Computed values

[r2SCAN+D3(BJ)] Hf2ZrSnS7Te (Cm), 1 + 1 superlattice: density of states within about 0.4 eV of the Fermi energy = 0.101 states/eV per atom
[HSEsol] rhombohedral TiTaRuCo₃ (R3m, no. 160): cell volume per atom = 12.4 Å³ per atom
[CHGNet 0.3.0 (machine-learned potential)] wurtzite MgS (P63mc): elastic stiffness c44 = 16.28 GPa, VRH Poisson's ratio = 0.353, longitudinal wave velocity of the polycrystalline aggregate = 5.483 km/s, aggregate shear-wave velocity VS = 2.611 km/s, elastic-constant Debye temperature TD = 306.8 K
[DFT (r2SCAN)] A15 Nb₃Sb: cell volume per atom = 18.4 Å³ per atom; vs expt.: volume 18.24 Å³/atom (diffraction)
[DFT-PBEsol] orthorhombic Hf₂Ir₃Ni₃ (Pmmm, no. 47): enthalpy of formation = -0.66 eV atom⁻¹
[SOGGA] tetragonal ordered Mg₀.₅Cd₀.₅S (I4̄2d, no. 122): effective mass of electrons = 0.21 mₑ
[r2SCAN-L] orthorhombic Fe₂Ni₅Pd₅ (Pmmm, no. 47), (1+1) SL: density of states within about 0.4 eV of the Fermi energy = 0.896 states/eV per atom, spin polarization ratio near the Fermi energy = -63.65 %, maximum local spin moment = 3.199 Bohr magnetons
[DFT-PBEsol] PtAu3 (R-3m): cell volume per atom = 16.4 Å³ per atom